First-principles data

Crystal; Space group; Case; Functional; Remark; Result; experimental value
PdZnO2; R-3m, No. 166; +5.4% shear, axes [1-100] and [0001]; r²SCAN+rVV10; -; "DOS within ~0.2 eV of E_F 0.666 states/eV per atom; Fermi-surface average of v_F 3.767 10⁵ m/s"; -
Ti4W5; P-3m1; -; EAM (force field); -; "shear modulus (VRH average) 100.8 GPa; polycrystalline Young's modulus (Hill) 262.6 GPa; C11 373.9 GPa; C12 156.1 GPa; C13 137.3 GPa; C33 388.5 GPa"; -
rutile MgF2; P4_2/mnm, No. 136; (001) biaxial strain, ε_∥ = -3%, ε_⊥ = 0; HSE06@PBE; -; calculated min. direct gap 9.841 eV; unstrained MgF2 (P42/mnm): band gap = 12.4 eV (reflectance)
Pt2NiAl3; P-4m2; at 16 GPa; HSE; -; calculated VBM–CBM gap 0.00 eV; -
YCr2AlO6; R3; R3 order with 100% unlike pairs; PBEsol+DMFT; -; "largest long-lived d-shell local moment in the paramagnetic state 2.915 μ_B; highest instantaneous on-site magnetic moment of the d electrons 3.058 μ_B"; -
RbCrSe2O8; P-3, No. 147; -; GGA-PBEsol; -; mean atomic volume 15.2 Å³/atom; -
C11H12FIN4O3; P1; at 1 GPa; rVV10; -; harmonic average of the effective mass of holes over crystal directions 2.062 m0; -
Cd6Rh2Pt; P-3m1; -; PBEsol+DMFT; -; "largest long-lived d-shell local moment in the paramagnetic state 0.059 μ_B; highest instantaneous on-site magnetic moment of the d electrons 1.016 μ_B; quasi-particle mass in units of the bare band mass 1.087"; -
Pd3Au2AgIn2; R3m, No. 160; -; RPA@r²SCAN; -; formation energy from the elements -0.35 eV/atom; -
VAu2; P6/mmm, No. 191; using the NbAu2 cell parameters; optB86b-vdW; doubtful: a missing or small moment may come from starting with too little spin, or none; "DOS within ~0.2 eV of E_F 0.808 states/eV per atom; Fermi-surface average of v_F 2.755 10⁵ m/s; largest single-site spin moment (m_max) 0.000 μ_B"; -
In4Al3N4Sb3; R3m, No. 160; -; PET-OMAD-S (machine-learned potential); without LO-TO splitting; highest phonon wavenumber at q = 0 (without LO–TO splitting) 727 cm⁻¹; -
Y3NbO7; Cmcm, No. 63; +2.4% isotropic strain within the (001) plane; r²SCAN; -; "harmonic average of the effective mass of holes over crystal directions 1.989 m0; strain energy E_s 12.90 meV atom⁻¹; direction-averaged in-plane stress σ_ip (positive for tension) 6.352 GPa"; -
CdHgSi2P4; I-4, No. 82; using the MgHgSi2P4 cell parameters; HISS; -; "calculated min. direct gap 2.156 eV; harmonic average of the effective mass of holes over crystal directions 0.302 m0"; -
PdAu2Al4; R-3m, No. 166; -; GGA-PBEsol; without LO-TO splitting; highest phonon wavenumber at q = 0 (without LO–TO splitting) 309 cm⁻¹; -
bromoform (CHBr3); P6_3, No. 173; under an applied pressure of 1.5 GPa; HSE06+BSE; -; "lowest direct exciton binding energy 1.614 eV; energy of the first bright exciton 3.904 eV; index of refraction n at a wavelength of 589 nm accounting for electron-hole attraction 2.028"; -
CdBH5; C2/c, No. 15; (001) biaxial strain, ε_∥ = -1.5%, ε_⊥ = 0; GLLB-SC; -; effective mass of electrons 0.65 m0; -
SiGe9; I-4m2, No. 119; -; HSE; -; calculated VBM–CBM gap 0.92 eV; -
Nb4WCr3N4; Amm2, No. 38; uniaxially strained by +0.5% along [100]; HSE; -; "DOS within ~0.4 eV of E_F 0.272 states/eV per atom; strain energy E_s 0.501 meV atom⁻¹; applied uniaxial stress (σ > 0 for tension) 2.643 GPa"; -
Ir8Li3HgGe4; I4/mmm, No. 139; -; r²SCAN+SOC; -; mean atomic volume 13.9 Å³/atom; -
V2CrFe; Fm-3m, No. 225; -; HSE; -; calculated VBM–CBM gap 0.00 eV; -
Sn2HgZn2Se5; R3m; -; GGA-PBEsol; -; mean atomic volume 28.0 Å³/atom; -
In4HgTe3; P2/c, No. 13; -; LDA; -; DOS within ~0.4 eV of E_F 0.368 states/eV per atom; -
InGa2; I4/mmm, No. 139; uniaxially strained by +1% along [100]; HSEsol; -; calculated VBM–CBM gap 0.00 eV; -
Pb2SrCaSe4; P2/m; -; GW (G₀W₀@HSE06); -; calculated min. direct gap 2.339 eV; -
C2N2S3; Pnma, No. 62; -; SevenNet-l3i5+D3(BJ) (machine-learned potential); doubtful: it relaxed to a cell whose proportions differ from the given one's by over 8%; "shear modulus (VRH average) 5.23 GPa; polycrystalline Young's modulus (Hill) 13.28 GPa; Poisson's ratio (Voigt–Reuss–Hill average) 0.269"; -
Hf2MoSe4Te2; P-6m2, No. 187; -; PBEsol+DMFT; -; "largest long-lived d-shell local moment in the paramagnetic state 0.123 μ_B; highest instantaneous on-site magnetic moment of the d electrons 1.802 μ_B; quasi-particle mass in units of the bare band mass 1.054"; -
Co2Ir2CuRu2; Pm, No. 6; using the Co2Ni2CuRu2 cell parameters; HSE12; -; calculated VBM–CBM gap 0.00 eV; -
La2InSi2; C2/m, No. 12; using the La2CdSi2 cell parameters; vdW-DF-cx; -; DOS within ~0.2 eV of E_F 0.474 states/eV per atom; -
Al3GaBP5; Cm; +1% uniaxial strain along [001]; r²SCAN; -; effective mass of electrons 0.34 m0; -
HgMn6Se7; I-4m2, No. 119; -; r²SCAN; -; total magnetic moment per atom 2.14 μB per atom; -
RbKSc2Sb2O; I4mm; -; SevenNet-l3i5 (machine-learned potential); -; lowest zone-centre optic mode frequency (negative when imaginary) -58.96 cm⁻¹; -
VOF2; Imm2, No. 44; ↑↑↓↓ spin order; r²SCAN+D3(BJ); doubtful: differences from other cells or methods may come from unequal k-meshes, smearings or other settings; E − E(FM start) -0.084 meV per V atom; -